1. ZnHgF₃ (R3̄c): SevenNet-l3i5 (machine-learned potential) heat of formation -1.75 eV/atom
2. Pb3CdSn2Te6 (Cmmm): DFT (LDA) (remark: doubtful: it includes the strain energy of another functional's geometry) heat of formation -0.28 eV/atom
3. Ir₃NiSi₄ (Pm): revPBE heat of formation -0.62 eV/atom
4. Mg14InSb (P-6m2): DFT-PBE heat of formation -0.05 eV/atom
5. InBP₂ (P3m1): optB88-vdW (remark: doubtful: it includes the strain energy of another functional's geometry) heat of formation 0.10 eV/atom
6. HfZrVN₃ (Imm2): TPSS (remark: doubtful: it includes the strain energy of another functional's geometry) heat of formation -1.55 eV/atom
7. InGaS₂ (P6̄m2): PBE+D3 heat of formation -0.69 eV/atom
8. Hf₂TiNbN₄ (Pmmm): DFT-PBEsol heat of formation -1.76 eV/atom
9. Ca3GeN (Pm-3m): DFT-PBE heat of formation -0.74 eV/atom
10. BaTiTe₃ (P6₃/mmc): DFT-PBE heat of formation -1.07 eV/atom
11. TaNiGeSi (Pm): PET-OMat-S (machine-learned potential) heat of formation -0.25 eV/atom
12. Ta₂Sb (P6₃/mmc): AM05 (remark: doubtful: it includes the strain energy of another functional's geometry) heat of formation 0.22 eV/atom
13. GaVCGe (P3m1): PET-OMat-S (machine-learned potential) heat of formation 0.58 eV/atom
14. Ta2NbGe6 (C222): DFT-PBE heat of formation -0.26 eV/atom
15. YScO3 (R-3c): WC heat of formation -3.68 eV/atom
16. BaSrH₄ (P4/mmm): TPSS heat of formation -0.54 eV/atom
17. silicon(IV) oxide (C222₁): DFT-r2SCAN heat of formation -3.05 eV/atom [experimental value: SiO2 (P3221): formation enthalpy = -910.6 kJ/mol (298.15 K, CODATA key value)]
18. RuNiSi₂ (Pmn2₁): r2SCAN+rVV10 heat of formation -0.60 eV/atom
19. Cd₃Se₂Te (P3m1): DFT-PBE (remark: doubtful: it includes the strain energy of another functional's geometry) heat of formation -0.55 eV/atom
20. Ti₄CN₃ (P4/mmm): DFT-PBEsol (remark: doubtful: it includes the strain energy of another functional's geometry) heat of formation -1.69 eV/atom
21. CaIn2Si2O8 (P-3c1): revPBE+D3(BJ) (remark: doubtful: it includes the strain energy of another functional's geometry) heat of formation -2.33 eV/atom
22. VPb₂ (P6₂22): MACE-MPA-0 (machine-learned potential) heat of formation 0.54 eV/atom
23. Nb₃VCN₃ (Pmm2): DFT-PBE heat of formation -0.89 eV/atom
24. B₇N₂P₃As₂ (Imm2): DFT-PBE heat of formation -0.11 eV/atom